DFT results

[r²SCAN+rVV10] orthorhombic As2BaZn2(1 0 3) slab (remark: may be polar): surface energy σ = 0.9 J m⁻²
[r2SCAN] double perovskite CaMoO6Sr2: heat of formation = -2.9 eV atom⁻¹
[RPA, on RPBE's structures] monoclinic CNTi4(1 1 -1) slab (space group No. 14): ΔE_ads of CO at the RPA level = -2.27 eV
[r²SCAN+rVV10] rhombohedral AsSb3Te3 (space group No. 166): shear modulus = 22 GPa, modulus of elasticity = 55 GPa
[r2SCAN] triclinic C16RuTa8Ti7 (space group No. 2): V/N = 11 Å³/atom
[r²SCAN+rVV10] monoclinic Na2O4SiZn(1 0 0) slab (space group No. 7): surface energy σ = 1.0 J m⁻²
[r2SCAN] trigonal Ba3CdNb2O9(0001) slab (space group No. 164): surface energy σ = 1.1 J m⁻²
[HSE06] ilmenite-type BiNaO3: total magnetic moment per atom = 0.0 μ_B/atom
[DD-r²SCANH with spin-orbit coupling] CsCu5S3 (space group Pmma): calculated bandgap energy = 1.3 eV; vs experiment: band gap 1.41 eV (UV-vis diffuse reflectance)
[r²SCAN+U with 4 eV on Mn] murdochite-type MnNi6O8(1 0 0) slab, on: cation, u: Mn 4 (remark: with the H2O split): energy of adsorption of H2O at a metal or metalloid ion site = -0.76 eV, cation-site adsorption energy of H2O relative to that of NH3 = 0.20 eV
[r²SCAN+rVV10] Cs2NaCrF6 (space group R-3m): shear modulus = 22 GPa, modulus of elasticity = 57 GPa
[HSE06] monoclinic BaO2Sn (space group No. 14): calculated bandgap energy = 2.1 eV
[r²SCAN+rVV10] cubic As4Br6Hg7 (space group No. 205), spin polarisation off: calculated bandgap energy = 1.8 eV
[r2SCAN] orthorhombic Cd4PdSr(1 0 2) slab (space group No. 51): surface energy σ = 0.8 J m⁻²
[r2SCAN] rhombohedral C2NbTi(01-18) slab (space group No. 166) (remark: on (01−18), O next to Ti, H to C): EFS(H2O dissociation, adjacent fragments, r²SCAN) = -0.62 eV
[r2SCAN] triclinic CuPd16Se31 (space group No. 1): heat of formation = -0.3 eV atom⁻¹
[r2SCAN] Ca7ZnTa32O88 (space group C2): ρ_calc = 7.61 g cm⁻³, decomposition energy ΔEd (compound minus competing phases) = 7 meV per atom, energy of cohesion = 7.24 eV atom⁻¹
[r²SCAN (on a learned potential's structures, which DFT didn't relax again where its forces were small, with any size correction from that potential's own relaxations)] zircon-type AsHoO4: interstitial Cu migration barrier along the lowest-energy path = 0.008 eV
[r2SCAN] RbYTe2 (space group P63/mmc): calculated direct gap Eg^dir = 2.50 eV
[r2SCAN] monoclinic S2Y(1 1 -1) slab (space group No. 12): surface energy σ = 0.5 J m⁻²
[r²SCAN+rVV10] tetragonal La4Mg(1 0 3) slab (space group No. 139) (remark: perhaps lowered by a distortion): surface energy σ = 0.9 J m⁻²
[HSE06, as a correction to r²SCAN+rVV10] orthorhombic CdMg2S3(0 1 0) slab (space group No. 43): ionisation energy (IE) of the most stable crystal face calculated with HSE06 = 7.10 eV, EA (HSE06) = 3.48 eV
[r2SCAN] rhombohedral Al8Mn5: highest magnetic moment on any atom = 3.29 Bohr magnetons, magnetization = 0.23 T, magnitude of the spin polarisation P at the Fermi energy = 18 %
[RPBE] hexagonal AlTi3(0001) slab (space group No. 194) (remark: on (0001), with the saddle 0.28 eV below the gas): Ea(H2O(g) dissociative adsorption, RPBE) = 0.00 eV
[r2SCAN] triclinic N9ScTi9 (space group No. 2): meta-GGA (r2SCAN) adsorption energy for *F = -1.876 eV
[HSE06] tetragonal CrFeO6Te (space group No. 102): calculated direct gap Eg^dir = 2.81 eV, calculated Eg (with SOC) = 2.81 eV
[r²SCAN+rVV10] rhabdophane-type LaO4P(10-10) slab: depth of the conduction band minimum below the vacuum level in semilocal DFT = 1.92 eV, IE (semilocal DFT) = 7.59 eV
[r²SCAN+rVV10] tetragonal Ag4SnTe5 (space group No. 87), neutral Sn vacancy: total magnetic moment difference (cell with one vacancy minus perfect cell) = 0.00 Bohr magnetons
[r²SCAN+U] orthorhombic O2Rb2 (space group No. 71), spin polarisation off: heat of formation = -1.2 eV atom⁻¹; vs experiment: O2Rb2 (Immm): formation enthalpy -472 kJ/mol, or -1.223 eV/atom (298 K)
[r²SCAN+rVV10] orthorhombic Ag3SbTe3 (space group No. 62): heat of formation = -0.1 eV atom⁻¹
[r2SCAN] hexagonal GaHfPt (space group No. 190): V/N = 17 Å³/atom
[r²SCAN+rVV10] Y4SbS2 (space group Cmcm): V/N = 25 Å³/atom